When the (110) surface of HfSiO4 [I41/amd] is calculated with DFT-r2SCAN, the surface energy is 1.51 J/m².
When Ca$_{7}$Ir$_{16}$VO$_{48}$ [P1] is calculated with DFT-r2SCAN, the density is 7.73 g/cm³, the energy above competing phases is 81 meV/atom and the cohesive energy is 5.11 eV/atom.
We ran DFT-r2SCAN on Zr$_{5}$Sb$_{3}$N(0001) surface [P6$_{3}$/mcm] and found that its surface energy is 1.16 J/m².
When Ca$_{3}$Ni$_{6}$Ge$_{2}$ [Im$\bar{3}$m] is calculated with DFT-r2SCAN, the shear modulus is 54 GPa and the Young's modulus is 136 GPa.
When K$_{2}$Pt$_{3}$SnSe$_{6}$ [P$\bar{3}$m1] is calculated with DFT-HSE06, the calculated band gap is 2.05 eV.
We ran r²SCAN+rVV10 on Sn$_{4}$TeSe$_{3}$ [Pm] and found that its calculated band gap is 0.71 eV.
We ran DFT-r2SCAN on the (010) surface of Pb2B2O5 [P1] and found that its surface energy is 0.51 J/m².
When Y$_{3}$ZnC$_{3}$ [P4/mmm] is calculated with r²SCAN+D4, the net moment is 0.00 μB per atom.
We ran DFT (LDA) on the (001) surface of LiRu3Al4 [Pmmm] and found that its surface energy is 1.96 J/m².
We ran DD-RSH-CAM with spin-orbit coupling on Li$_{7}$NbO$_{6}$ [R3] and found that its calculated excess of the least direct gap over the band gap by DD-RSH-CAM is 0.22 eV.
When VIr$_{2}$ [P4/mmm] is calculated with DFT-r2SCAN, the net moment is 0.00 μB per atom.
When CdClF [R$\bar{3}$m] is calculated with a hybrid's calculation of manganese's light (HSE06 ΔSCF on r²SCAN+U's structure, scaled to measurement), the energy of Mn²⁺'s emission is 2.161 eV.
When Mn$_{6}$Ga$_{29}$(01$\bar{1}$) surface [P$\bar{1}$] is calculated with DFT-r2SCAN (remark: on the first side of (01−1), O next to Ga and Mn, H to Mn), the energy of H2O's fragments side by side in r2SCAN is -1.04 eV.
We ran DFT-HSE06 on BaGe(AsO$_{4}$)$_{2}$ [C2/m] and found that its calculated band gap is 5.13 eV.
We ran r²SCAN+U+rVV10 on CuGa$_{2}$(SeO$_{3}$)$_{4}$ [P2$_{1}$/c] and found that its bulk modulus is 31 GPa.
We ran r²SCAN+U on the (10-11) surface of CaCoOTe [P63mc] (remark: may be polar) and found that its surface energy is 0.56 J/m².